Ge2 O6 Zr1, (10-11) slab, slab thickness of about 12 Å, surface indexed in the ordered cell | PBEsol | a-axis lattice constant: 4.879 angstrom | cell length b: 6.686 angstrom | mean distance to the closest neighbouring atom: 1.875 angstrom | z_max − z_min of the atomic positions: 11.61 angstrom
CaAl2Te4 (P4/nbm), (100) surface, 4.0 Å film | HSE06 | electron affinity: 3.17 eV
As5 Sc1 Y4 (I4/m), Ca-for-Sc substitution (Ca_Sc), 1-in-4 replacement | LDA | density of states N(E) averaged over approximately EF ± 0.4 eV: 0.165 states/eV per atom
Se8 Sn1 Ti2 Zr1, 2D sheet | LAK | electron affinity: 5.63 eV
Ca7 Sr1 (Fm-3m), Na-for-Sr substitution (Na_Sr), 1-in-4 replacement | HSE06 (remark: doubtful: it includes the strain energy of another functional's geometry) | substitution energy: 0.16 eV
ScNi2Al3 (P63/mmc), Zn substituting for Ni, 1 in 16 | LDA (remark: doubtful: it includes the strain energy of another functional's geometry) | substitution energy: 1.24 eV
Mo1 Nb1 P3 Ta1 (P3m1), Hf-for-Ta substitution (Hf_Ta), 1-in-4 replacement | PET-MAD-S 1.6 (machine-learned potential) | substitution energy: -0.60 eV
Eu1 Fe4 Sb12 (Im-3) | HSE06 (remark: not the ground state) | maximum site-projected spin moment: 6.894 μ_B
Bi2 S4 Sb4 Te5 (Cm), 2D sheet, layer count 2 | optPBE-vdW | computed lowest direct band-gap energy E_dir: 0.389 eV
Cr1 K3 O8 (I-42m), neutral O interstitial (O_i), 24-atom supercell, elemental reference states | OFR2 (remark: doubtful: it includes the strain energy of another functional's geometry) | formation energy E_f: 1.01 eV
YCd2SbO6 (R3), neutral Cd vacancy (site 2 of 2), 40-atom cell | r2SCAN | mean outward displacement of first-shell atoms from the defect site: 0.168 angstrom | largest displacement magnitude among host-lattice atoms: 0.198 angstrom
N1 Sb2 Sr4, (100) slab, ≈10-Å-thick layer with the outermost Sb substituted by P, indices in the ordered crystal's lattice basis | r2SCAN | density of states N(E) averaged over approximately EF ± 0.2 eV: 1.015 states/eV per atom
Cu3 Ni1 Pt1 (Imm2), (010) surface plane, film thickness 5.3 Å | r2SCAN+rVV10 | magnetization M: 0.13 μB/atom
LiH3O2 (C2/m), neutral O vacancy (4-fold site), 48-atom cell, from the pure elements | rVV10 | formation energy E_f: 3.98 eV
CsHg2GaSe4, (001) film, about 9 Å thick (on the ordered crystal's own axes), with Cd for the outermost Hg | vdW-DF | valence band maximum below the vacuum level: 5.38 eV
Ag1 Au1 Hg1 O4 (P-1) | r2SCAN | electron effective mass m*: 1.33 mₑ
Sc2Te3 (Fddd) | HSE06 | a-axis lattice constant: 8.305 angstrom | cell length b: 11.71 angstrom | length of lattice vector c: 24.78 angstrom | theoretical density: 5.213 g/cm^3 | mean distance to the closest neighbouring atom: 2.902 angstrom | closest atom–atom distance: 2.898 angstrom [experimental value: a = 8.222, b = 11.629, c = 24.608 Å (298 K, diffraction, on the paper's own axes); Sc2Te3 (phase not stated): density = 5.29 g/cm³]
Ba2SrInO (P4/mmm), neutral Ba vacancy, 40-atom cell, from the pure elements | PET-MAD-S 1.6 (machine-learned potential) | formation energy E_f: 1.94 eV
C4 Cu1 K3 N4 (R3c), neutral N-site vacancy (V_N) (site 1 of 2), 24 atoms per supercell | HSE06 | mean outward displacement of first-shell atoms from the defect site: -0.174 angstrom | largest displacement magnitude among host-lattice atoms: 0.178 angstrom
As3 In8 N3 P2 (Pm), Se-for-P substitution (Se_P) (site 2 of 2), 1-in-4 replacement | r2SCAN | a-axis lattice constant: 6.913 angstrom | cell length b: 3.998 angstrom | length of lattice vector c: 13.34 angstrom | average bond length at the dopant site (4 nearest neighbors): 2.715 angstrom | relative variation of the volume per atom: 1.043 %
Al3 Co4 Ga5 (P-43m) | r2SCAN | E_form: -0.15 eV atom⁻¹
Al3 B4 Ca2 Ga1 O14 (R3) | BEEF-vdW | electron effective mass m*: 0.62 mₑ
Br2 Cl4 K2 Mn1 (I4/mmm), Re-for-Mn substitution (Re_Mn), 1-in-4 replacement | evGW0@r2SCAN (remark: doubtful) | computed maximum gap around the Fermi energy: 2.648 eV
Cu1 S4 Sr1 Ta1 (P21/m), neutral S-site vacancy (V_S) (site 2 of 3), 28 atoms per supercell | r2SCAN | computed maximum gap around the Fermi energy: 1.817 eV | computed energy separation between the highest filled and lowest empty states: 1.817 eV